Simulation summary

CuZnS2 (P3m1, no. 156) by WC -> DOS near EF (about ±0.2 eV) 0.458 states/eV per atom, average band velocity magnitude at EF 4.024 10⁵ m/s
Cd5Se4Te (I-4m2, no. 119) by DFT-r2SCAN -> hole effective mass (harmonic mean over directions) 0.230 m_e
zirconium nitride chloride, freestanding sheet, +1.2% in-plane biaxial strain by DFT-PBEsol (remark: without LO-TO splitting) -> highest-frequency Γ mode without LO–TO splitting 620 cm-1
güggenite (MgCu2O3), biaxially strained by -1.5% in the (001) plane by DFT-PBEsol -> a-axis lattice constant 3.961 Å, lattice parameter b 9.179 Å, unit-cell edge length c 3.230 Å, crystallographic density Dx 5.640 g/cc, average distance from each atom to its closest neighbor 1.923 Å, smallest first-neighbour distance of oxygen 1.893 Å; vs measured: MgCu2O3 (Pmmn): a = 4, b = 9.35, c = 3.19 Å (diffraction, on the paper's own axes)
SbBa3 (Fm-3m, no. 225) by PBE+D3(BJ) -> volume per atom 39 Å³ per atom
SrPbTi2O6 (Pmm2) by DFT-HSE06 -> calculated minimum direct band gap 4.244 eV
RuCoPt2Si8 (P4mm, no. 99) by MACE-MPA-0 (machine-learned potential) -> GH 15.28 GPa, modulus of elasticity (Hill average) 44.32 GPa, elastic stiffness constant C11 178.2 GPa, elastic stiffness constant C12 111.8 GPa, elastic stiffness constant C13 149.3 GPa, elastic stiffness constant C33 184.4 GPa
HfW2MoN4 (P-3m1, no. 164), biaxially strained by -1.5% in the (10-10) plane by MACE-MPA-0 (machine-learned potential) -> volume per atom 10 Å³ per atom
Ge3SSeTe (P3m1, no. 156) by SevenNet-l3i5 (machine-learned potential) (remark: doubtful: it relaxed to a cell whose proportions differ from the given one's by over 8%) -> GH 6.22 GPa, modulus of elasticity (Hill average) 17.12 GPa, elastic stiffness constant C11 70.85 GPa, elastic stiffness constant C12 29.72 GPa, elastic stiffness constant C13 15.68 GPa, elastic stiffness constant C33 15.06 GPa
ilmenite AgSbO3 (R-3) by DFT-HSE06 (remark: doubtful: the step to a band edge, which was taken from another method's bands, may not hold here) -> calculated minimum direct band gap 1.623 eV; vs measured: AgSbO3 (Fd-3m): optical gap = 2.3 eV (at room temperature, by spectroscopic ellipsometry, on a polished pressed pellet)
Co2Ag (I4/mcm, no. 140) by PW91 -> calculated electronic band gap 0.0 eV
YAlO3 (R32) by optB86b-vdW (remark: doubtful: it includes the strain energy of another functional's geometry) -> formation energy per atom -3.4 eV/atom; vs measured: YAlO3 (perovskite, Pnma): formation enthalpy = -1813.4 kJ/mol (298 K)
Mg2SnBr6, freestanding sheet, +1.5% in-plane biaxial strain by HSE06@PBE -> E_vac − E_CBM 3.3 eV
TiTaRu2 (Fm-3m, no. 225) by DFT-PBE -> a-axis lattice constant 6.256 Å, crystallographic density Dx 11.69 g/cc, average distance from each atom to its closest neighbor 2.709 Å, smallest first-neighbour distance of titanium 2.709 Å, largest Ti–ligand distance in the first coordination shell 2.709 Å
zirconium monosilicide (Cmmm, no. 65) by DFT-PBEsol -> DOS near EF (about ±0.2 eV) 0.499 states/eV per atom
AgCoNiAl3 (P3m1, no. 156) by DFT-PBEsol -> calculated electronic band gap 0.0 eV